DFT results

Calculations on La9Al5S21 [R3] with an estimate of Ce³⁺'s light (r²SCAN+U ΔSCF and a learned potential's force constants) yield a Ce(III) luminescence Stokes shift (est.) of 0.22 eV and an est. emission FWHM per band (Ce³⁺ doublet, 300 K) of 184 meV. Calculations on K2Re3S6 [C2/c] (carriers: electrons) with HSE06 yield a smallest principal electron effective mass (HSE06) of 1.68 m₀, an effective mass m* of electrons along the axis of largest mass from the HSE06 hybrid functional of 5.25 m₀, an assured m*_DOS,e (HSE06) of 2.37 m₀, a HSE06 Fermi surface complexity factor for electrons of 1, an assured Fermi surface complexity factor for electrons from HSE06 of 1 and a smallest HSE06-calculated vertical energy difference between the electron band and the next band near the CB edge of 0.00 eV. Calculations on interstitial Mg in Hg3SeS2 [Cc] with a hydrogen-like model (on r²SCAN+rVV10's band mass) (remark: a hydrogen-like estimate) yield a donor ionisation energy (E_C − E_D) of 0.00 eV and a distance of the deepest charge transition level from the closer band edge of 0.01 eV. Calculations on ordered MgGeAs0.5P1.5 [No. 5] with HSE06 yield a cell volume per atom of 22.7 Å^3/atom. With r²SCANh, we obtain for ZnMnSi2O6 [No. 14] a computed bandgap energy of 3.92 eV. With the study of a defect (r²SCAN, against HSE06's band edges, with one trapped carrier's self-interaction removed), we obtain for Na on Mg's site in Mg2Si2As3P [C2] an E_f(defect) at E_F = (E_V + E_C)/2 for the most favorable chemical potentials of 0.95 eV. With r²SCAN+rVV10, we obtain for La5PTe4 [No. 139] a computed bandgap energy of 0.00 eV. Calculations on CaYScO4 [No. 62] with HSE06 yield a net spin moment of 0.00 Bohr magnetons per atom.